DFT results

Mg5Pd4Co (space group P4/mmm) was studied in HSE06, where its density of states within about 0.2 eV of the Fermi level equals 0.232 states/eV per atom.
Ti2W2Cu3 (space group No. 156) was studied in WC, where its density of states within about 0.2 eV of the Fermi level equals 0.816 states/eV per atom.
Within MS2, Mn2Ge (space group P63/mmc) is found to have a density of states within about 0.2 eV of the Fermi level of 0.554 states/eV per atom, a spin polarisation near the Fermi level of -29.16 % and a largest spin moment on one atom of 2.756 μB.
Within LAK, TiRu2MoN4 (space group No. 164) (under 6 GPa pressure) is found to have a density of states within about 0.2 eV of the Fermi level of 0.827 states/eV per atom.
La2Pt5Si2 (space group No. 123) was studied in r2SCAN (remark: doubtful), where its density of states within about 0.2 eV of the Fermi level equals 0.390 states/eV per atom.
Y3In3Si (space group No. 44) was studied in PBEsol (remark: doubtful: the average over energy may be far from the value at the Fermi level itself, and can even change the other way), where its density of states within about 0.2 eV of the Fermi level equals 0.775 states/eV per atom.
Mo4Ru3Al (space group No. 47) (using the Ti4Ru3Al cell parameters) was studied in LDA, where its density of states within about 0.2 eV of the Fermi level equals 1.427 states/eV per atom.
Within AM05, IrRhSi2 (space group No. 11) (under biaxial strain of -0.5% in the (010) plane) (remark: doubtful: the average over energy may be far from the value at the Fermi level itself, and can even change the other way) is found to have a density of states within about 0.2 eV of the Fermi level of 0.363 states/eV per atom.
Within HSE06, MnNiS2 (space group No. 115) is found to have a density of states within about 0.2 eV of the Fermi level of 0.246 states/eV per atom and a mean Fermi velocity of 6.512 10⁵ m/s.
ZrTiSe2Te2 (space group No. 156) was studied in HSE06+D3(BJ), where its density of states within about 0.2 eV of the Fermi level equals 0.149 states/eV per atom.
PtNi2CuTi4 (space group No. 99) was studied in r2SCAN, where its density of states within about 0.2 eV of the Fermi level equals 1.228 states/eV per atom, its Young's modulus (Hill average) equals 90.85 GPa, its elastic constant C11 equals 178.4 GPa, its elastic constant C12 equals 152.8 GPa, its elastic constant C13 equals 165.1 GPa and its elastic constant C33 equals 202.0 GPa.
Within r²SCAN+rVV10, B4N2PSb (space group Cm) (-2% biaxial strain in the (100) plane) is found to have a density of states within about 0.2 eV of the Fermi level of 0.101 states/eV per atom and a mean in-plane stress, positive in tension of -8.116 GPa.
Within HSE06, Pd3Au2Ga2 (space group No. 12) (-3% strain applied along the [001] axis) (remark: doubtful: the cells may differ in a second way, such as a distortion that only some of them made, so their differences needn't come from the stated change) is found to have a density of states within about 0.2 eV of the Fermi level of 0.273 states/eV per atom, an energy relative to the unstrained cell of -1.098 meV/atom and a uniaxial stress, positive in tension of -1.362 GPa.
LuNiIn2 (space group No. 63) (+2.4% (001) biaxial strain, out-of-plane dimension fixed) was studied in PBEsol, where its density of states within about 0.2 eV of the Fermi level equals 0.424 states/eV per atom, its energy relative to the unstrained cell equals 13.22 meV/atom and its mean in-plane stress, positive in tension equals 4.433 GPa.
Ga2NP (space group No. 160) (under 8 GPa pressure) was studied in PBEsol, where its density of states within about 0.2 eV of the Fermi level equals 0.077 states/eV per atom.
Within TPSS, Pt3Pd2Cu (space group No. 164) (under 3 GPa pressure) is found to have a density of states within about 0.2 eV of the Fermi level of 1.483 states/eV per atom.
Within r²SCAN+SOC, Al4N2AsSb (space group No. 25) (under biaxial strain of -2% in the (100) plane) is found to have a density of states within about 0.2 eV of the Fermi level of 0.229 states/eV per atom.
Au3BiTe4 (space group C2/m) was studied in HLE17, where its density of states within about 0.2 eV of the Fermi level equals 0.307 states/eV per atom.
Within rev-vdW-DF2+SOC, Ti3S3Se2Te (space group No. 156) (using the Mo3S3Se2Te cell parameters) is found to have a density of states within about 0.2 eV of the Fermi level of 0.785 states/eV per atom.
Within HSE06, Ir7In (space group No. 225) (using the Pt7In cell parameters) (remark: doubtful) is found to have a density of states within about 0.2 eV of the Fermi level of 0.747 states/eV per atom.
Ca2NdRuO6 (space group No. 225) (using the Ba2NdRuO6 cell parameters) was studied in PBEsol (remark: doubtful), where its density of states within about 0.2 eV of the Fermi level equals 1.022 states/eV per atom, its spin polarisation near the Fermi level equals 65.00 % and its largest spin moment on one atom equals 2.256 μB.
Ba2Ag4Sn3As (space group No. 115) was studied in PBEsol, where its density of states within about 0.2 eV of the Fermi level equals 0.424 states/eV per atom.
Within LDA (VWN), Ni3Co4Al (space group No. 123) (using the Ti3Co4Al cell parameters) is found to have a density of states within about 0.2 eV of the Fermi level of 1.962 states/eV per atom, a spin polarisation near the Fermi level of -77.56 % and a largest spin moment on one atom of 1.535 μB.
CuAl2-type FeGe2 (+0.75% strain applied along the [001] axis) was studied in r2SCAN, where its density of states within about 0.2 eV of the Fermi level equals 0.402 states/eV per atom, its spin polarisation near the Fermi level equals -8.91 %, its largest spin moment on one atom equals 1.980 μB, its energy relative to the unstrained cell equals 0.624 meV/atom and its uniaxial stress, positive in tension equals 1.839 GPa. Experimentally, unstrained FeGe2 (I4/mcm) has an ordered moment of 1.2 μB (for Fe).